Computed values

With rSCAN, we obtain for tetragonal NaLiTe (space group P4/nmm) (remark: doubtful) an average electron effective mass of 0.45 m₀.

With DFT-LDA, we obtain for hexagonal TiPdGe (space group P-62m) (remark: doubtful: it includes the strain energy of another functional's geometry) a heat of formation of -0.75 eV per atom.

With r2SCAN meta-GGA, we obtain for cubic Y3InN (space group Pm-3m) (+2.25% (001) biaxial strain, out-of-plane dimension fixed) (remark: without LO-TO splitting) a maximum zone-center phonon frequency (no LO-TO splitting) of 399 cm⁻¹.

Calculations on tetragonal Mg2SnSiN4 (space group I-42m) with mTASK yield a hole effective mass (harmonic mean over directions) of 1.369 m₀.

With GGA-PBEsol, we obtain for tetragonal Ti2NiH2 (space group I4/mmm) a heat of formation of -0.47 eV per atom.

Calculations on MgY2Rh2 (space group Immm) (at 1.5 GPa) with PET-OMat-S (machine-learned potential) (remark: without LO-TO splitting) yield a maximum zone-center phonon frequency (no LO-TO splitting) of 317 cm⁻¹.

With GGA-PBEsol, we obtain for ZnSiN2 (space group R-3m) an average electron effective mass of 0.43 m₀.

Calculations on rhombohedral Sn4SiGe5 (space group R3m) (under 2 GPa) with r2SCAN meta-GGA yield a lowest zone-center optical phonon frequency (negative if imaginary) of 30.13 cm⁻¹.

With r2SCAN meta-GGA, we obtain for cubic Ba2ScAuO6 (space group Fm-3m) a lowest zone-center optical phonon frequency (negative if imaginary) of 120.6 cm⁻¹, a κ_l,avg (300 K) of 6.987 W m⁻¹ K⁻¹ and an average κ_L at 300 K (isotopically pure) of 7.011 W m⁻¹ K⁻¹.

With HSE06 hybrid DFT, we obtain for rhombohedral SrMgAuGa (space group R3m) a calculated band gap E_g of 0.00 eV.

Calculations on hexagonal La2AuCuGe2 (space group P-6m2) with HSE06 hybrid DFT yield a volume per atom of 23.1 Å3/atom.

Calculations on YSc2AlInN5 (space group Cm) with r2SCAN meta-GGA yield a heat of formation of -1.41 eV per atom.

With CHGNet 0.3.0 (machine-learned potential), we obtain for cubic NbSnO4 (space group P2_13) (remark: without LO-TO splitting) a maximum zone-center phonon frequency (no LO-TO splitting) of 852 cm⁻¹.

As measured, ZrTiO4 (alloy, Pbcn) has a band gap of 3.65 eV (diffuse reflectance at room temperature). Calculations on tetragonal zirconium titanate (ZrTiO4) (space group I-4m2) with HSE06 hybrid DFT yield a calculated smallest direct gap of 4.062 eV.

Calculations on tetragonal Pd3PtSi2 (space group I-42d) with r2SCAN meta-GGA yield a volume per atom of 15.3 Å3/atom.

With r2SCAN meta-GGA, we obtain for rhombohedral Cs3Ag3Sb2 (space group R-3m) a static relative permittivity of 11.8.